Computed values

TaNb3O8 [Pmmm] (+1% biaxial strain in the (001) plane) was studied in MACE-MPA-0 (machine-learned potential), where its average volume per atom equals 12.4 Å³ per atom.

Within r²SCAN, ordered Ga₀.₅Al₀.₅As₀.₅Sb₀.₅ [#156] ([11̄00] axis strained uniaxially by +1%) is found to have an average volume per atom of 26.0 Å³ per atom.

cubic Laves phase Au₂Pb (-2% biaxial strain parallel to (001)) was studied in PET-OMat-S (machine-learned potential), where its average volume per atom equals 22.1 Å³ per atom. When unstrained Au2Pb (Fd-3m) is measured, the volume is 20.75 Å³/atom (diffraction).

Within GGA-PBEsol, the indium gallium antimonide InGa₂Sb₃ [#119] is found to have an average volume per atom of 30.6 Å³ per atom.

Ba3Mg2CdB3O9F3 [R3] was studied in SevenNet-0 (machine-learned potential), where its average volume per atom equals 14.5 Å³ per atom.

Within Stillinger-Weber (force field), ordered Cd₀.₂₅Zn₀.₇₅Se₀.₂₅Te₀.₇₅ [#156] (at 4.5 GPa) is found to have an average volume per atom of 26.2 Å³ per atom.

the cobalt tin silicide Co₃Sn₃Si [#8] (-1% biaxial strain parallel to (001)) was studied in GGA-PBEsol, where its average volume per atom equals 16.1 Å³ per atom.

CO₂ (carbon dioxide) [#154] (at 9 GPa) was studied in r2SCAN+D3(BJ)-ATM, where its average volume per atom equals 6.8 Å³ per atom. Experiment gives CO2 (Pa-3) at ambient pressure a volume of 14.82 Å³/atom (150 K, diffraction).